DFT results

When NaGaTe₂ (sodium gallium telluride) (space group No. 140) is calculated with PET-MAD-S 1.6 (machine-learned potential), the incompressibility is 25 GPa.
When the Zr-In-Ga compound Zr₃In₂Ga (space group No. 123) is calculated with r2SCAN, the near-Fermi-level density of states (DOS, window half-width ≈ 0.2 eV) is 0.590 states/eV per atom.
Experiment gives MnRhCoGe (LiMgPdSn-type (Y-type) cubic Heusler, F-43m) a = 5.89 Å (300 K, powder XRD). When MnRhCoGe (space group F-43m) (-2% uniaxial strain along [111]) is calculated with PBEsol, the length of lattice vector a is 5.832 angstrom, the calculated density is 9.695 g/cm3, the average nearest-neighbour interatomic distance is 2.473 angstrom, the shortest center-to-vertex distance in the Ge coordination polyhedron is 2.462 angstrom, the longest Ge–neighbour distance in the first coordination sphere is 2.546 angstrom and the strain averaged over the two transverse directions is 0.574 %.
We ran LDA on CuF2 (space group Cmce) (on the lattice of AuF2) and found that its net spin moment is 0.00 Bohr magnetons per atom.
When the Sc-Zn-Al-Sn compound ScZnAlSn (space group No. 47) is calculated with r2SCAN, the enthalpy of formation is -0.37 eV/atom.
When the Cu-Sn compound Cu₅Sn (space group No. 65) (external pressure of 8 GPa) is calculated with r2SCAN, the near-Fermi-level density of states (DOS, window half-width ≈ 0.2 eV) is 0.266 states/eV per atom.
We ran mBJ on Bi2Ge2O7 (space group Fd-3m) (on the lattice of Bi2Sn2O7) and found that its theoretical Eg (direct) is 3.189 eV.
When ZrNi2Cu3 (space group P6/mmm) is calculated with PET-OMat-S (machine-learned potential), the minimum optical phonon frequency ω_min at the Γ point (imaginary modes negative) is 14.58 cm^-1.